[r²SCAN] Sr3HfV2O9 (P-3m1), Fe dopant on a vanadium site, 1 in 4: density of states within about 0.4 eV of the Fermi level = 0.190 states/eV per atom
[OFR2] α-Sr2VO4 (I4/mmm), Bi dopant on a Sr site, 1 in 10: density of states within about 0.4 eV of the Fermi level = 0.244 states/eV per atom, spin polarisation near the Fermi level = 89.39 %, net spin moment of the cell = 5.94 μB, largest spin moment on one atom = 1.174 μB
[r2SCAN+SOC] Nb10Si7 (P-31m), Ga dopant on a Si site (6-fold site), 1 in 14: density of states within about 0.4 eV of the Fermi level = 0.468 states/eV per atom
[PBEsol] Zr6FeCo5 (Cmmm): density of states within about 0.4 eV of the Fermi level = 0.923 states/eV per atom, spin polarisation near the Fermi level = 7.30 %, shear modulus (Hill average) = 46.07 GPa, Young's modulus (Hill average) = 125.1 GPa, largest spin moment on one atom = 0.894 μB, Poisson's ratio (Hill average) = 0.357
[HSE06] A15 V3Pd, Mo dopant on a vanadium site, 4.17% Mo: density of states within about 0.4 eV of the Fermi level = 0.860 states/eV per atom
[HSE06+D3(BJ)] TaW3Se7Te (P3m1), Mo substituting for W (site 1 of 3), 16.7% Mo (remark: doubtful: the cells may be in different spin or electronic states, so their differences needn't come from the stated change): density of states within about 0.4 eV of the Fermi level = 0.128 states/eV per atom
[HISS] Ti3GaCN (P-3m1), Ge dopant on a Ga site, 1 in 8: density of states within about 0.4 eV of the Fermi level = 0.300 states/eV per atom
[vdW-DF-C09] Mn3Si (R-3m): density of states within about 0.4 eV of the Fermi level = 1.260 states/eV per atom, spin polarisation near the Fermi level = 42.09 %, largest spin moment on one atom = 1.714 μB [expt.: Mn3Si (Fm-3m): ordered moment = 0.19 μB (single crystal, for Mn, single-crystal neutron diffraction)]
[LDA] MgCu3Ga2 (P63/mmc), Cd substituting for Mg, 1 in 6: density of states within about 0.4 eV of the Fermi level = 0.285 states/eV per atom
[PBEsol] YTaGe (I4/mmm), neutral vacancy on the Ta sublattice, 30-atom cell: density of states within about 0.4 eV of the Fermi level = 0.888 states/eV per atom
[HSE12s] ZrTi2NbN4 (P4mm): density of states within about 0.4 eV of the Fermi level = 0.334 states/eV per atom
[r2SCAN+D3(BJ)-ATM] HfZrCN (P3m1), O dopant on a N site (site 1 of 3), 1 in 9: density of states within about 0.4 eV of the Fermi level = 0.226 states/eV per atom
[r²SCAN] MnFe2Pt2Ni (P4/mmm), Al dopant on a Fe site (site 3 of 3), 1 in 16 (remark: not the ground state): density of states within about 0.4 eV of the Fermi level = 0.587 states/eV per atom, spin polarisation near the Fermi level = -53.22 %, net spin moment of the cell = 91.17 μB, largest spin moment on one atom = 3.893 μB
[rVV10] Hf3TaS7Se (P3m1) (remark: doubtful): density of states within about 0.4 eV of the Fermi level = 0.241 states/eV per atom
[HSE06] TiTaRu2 (Cmmm), neutral vacancy on the Ta sublattice (next to 8 Ru, 4 Ta and 2 Ti), 24-atom cell: density of states within about 0.4 eV of the Fermi level = 0.240 states/eV per atom
[vdW-DF2] La3P2 (R-3m): density of states within about 0.4 eV of the Fermi level = 1.029 states/eV per atom